DFT results

* Cr₅Ru₃ in Cmmm: PBEsol compression modulus 266 GPa
* spinel CdGa2O4 in Fd-3m, at 4 GPa: PBEsol cell volume per atom 11.2 Å3/atom
* BiCsF₄ in C2: HSE06 (remark: doubtful: it relaxed to a cell whose proportions differ from the given one's by over 8%) ΔEf -2.62 eV/atom
* C₂H₄N₄ in P2₁/c, at a pressure of 0.5 GPa: HSE06+D3(BJ) theoretical bandgap 6.25 eV
* Pt2CoRu5Al8 in I4/mmm, -2% biaxial strain in the (100) plane: r2SCAN cell parameter along the c axis 23.18 Å, theoretical density 9.418 g/cc, mean distance to the closest neighbouring atom 2.502 Å, minimum first-shell coordination distance d_min of Al 2.469 Å, maximum first-shell bond length around aluminum 3.161 Å, (100) out-of-plane strain 1.340 %
* H₆Mg₂Pb in P3̄1m: PBEsol (remark: without LO-TO splitting) maximum zone-center phonon frequency (no LO-TO splitting) 1211 cm^-1
* InGa2AlP2N2 in P2, +1% uniaxial strain along [010]: r2SCAN maximum first-shell bond length around phosphorus 2.433 Å, average transverse strain -0.337 %
* B-O₅Ta₂ in C2/c: CAM-B3LYP theoretical Eg (direct) 8.028 eV [measured: O5Ta2 (Amm2): band gap = 4.0 eV (powder, diffuse reflectance)]
* Ga₂N₄ScY in Pmm2: WC theoretical bandgap 1.15 eV
* Rb4ZrTiSb4 in I222: r2SCAN isotropic shear modulus μ (Hill approximation) 6.42 GPa, VRH Young's modulus 17.13 GPa, Hill-averaged Poisson ratio 0.335, longitudinal sound velocity vl (polycrystalline) 2.613 km s⁻¹, transverse sound velocity vt of the polycrystalline aggregate 1.303 km s⁻¹
* AlTa₂V₃ in P4/mmm, in the V₃W₂Al lattice: optB88-vdW average DOS within approximately ±0.2 eV of the Fermi level 0.928 states/eV per atom
* Pb₁₁SiSn₂ in R3m: PBEsol ΔEf 0.31 eV/atom
* Co₆Pb₄Si₂Zr in P6̄m2: PET-OMat-S (machine-learned potential) ΔEf 0.16 eV/atom
* ClI₅K₂Na₄ in C2/m, shear strain of +1.2% between the [010] and [001] directions: HSE06 direction-averaged hole mass mh (harmonic mean) 0.985 m0, strain energy per atom 0.104 meV atom⁻¹, shear stress 0.077 GPa
* Co2Pd3Fe in Pmm2: EAM (force field) cell volume per atom 13.2 Å3/atom
* ordered VPdGe₀.₅Si₀.₅ in Pmc2₁, in the Ta₂Pd₂GeSi lattice: HSEsol theoretical bandgap 0.00 eV
* AgBiZn in C2/m, under biaxial strain of +2.4% in the (010) plane: PBEsol cell volume per atom 22.3 Å3/atom
* C₁₈H₄Cl₄N₄S₄ in P1̄, at a pressure of 1.5 GPa: optB86b-vdW theoretical Eg (direct) 1.254 eV
* V3Cu in Pm-3m, on the lattice of V3Au: r2SCAN mean distance to the closest neighbouring atom 2.723 Å, avg. NN distance at the Cu site (12 neighbors) 2.723 Å
* Al₃Ti₅ in I4/mcm: PBEsol degree of spin polarisation around EF -5.26 %, highest spin magnetic moment among all atomic sites 0.371 Bohr magnetons
* Br₃Si in R3̄: HSE06+D3 elastic stiffness coefficient c33 11.31 GPa, elastic stiffness coefficient c44 1.36 GPa, Hill-averaged Poisson ratio 0.264
* Ru2Ir3Co in Amm2, +1% uniaxial strain along [100]: LDA average DOS within approximately ±0.2 eV of the Fermi level 1.109 states/eV per atom, degree of spin polarisation around EF 0.89 %, highest spin magnetic moment among all atomic sites 0.592 Bohr magnetons
* CdRb₂SnTe₄ in I4̄2m: PET-OMAD-S (machine-learned potential) (remark: without LO-TO splitting) maximum zone-center phonon frequency (no LO-TO splitting) 188 cm^-1
* Ge₃Pb in P4̄m2, in the SnGe₃ lattice: SCAN theoretical bandgap 0.00 eV
* AgAsCu₂STe₃ in Cm: MACE-MPA-0 (machine-learned potential) isotropic shear modulus μ (Hill approximation) 11.23 GPa, VRH Young's modulus 30.99 GPa, Hill-averaged Poisson ratio 0.380, longitudinal sound velocity vl (polycrystalline) 3.198 km s⁻¹, transverse sound velocity vt of the polycrystalline aggregate 1.408 km s⁻¹, Debye temperature from elastic constants 158.6 K
* F₄Nb in I4/mmm, +3% (001) biaxial strain, out-of-plane dimension fixed: rVV10 theoretical bandgap 0.00 eV
* Pt₇Ta₆ in R3̄m: PET-OMat-S (machine-learned potential) compression modulus 235 GPa
* Co₂MnPdRu₂ in P4mm: rVV10 (remark: not the ground state) net magnetization 0.86 Bohr magnetons per atom
* As₂Be in C2/c, under biaxial strain of +0.8% in the (001) plane: PBEsol+D3(BJ) theoretical bandgap 0.28 eV
* Ir5CuAl4 in P4/mmm: optB88-vdW theoretical bandgap 0.00 eV
* AuSnZr in Pnma: r2SCAN ΔEf -0.49 eV/atom
* Co₇Cr in P4/mmm, under biaxial strain of +1.5% in the (001) plane: PBEsol (remark: doubtful) cell volume per atom 10.5 Å3/atom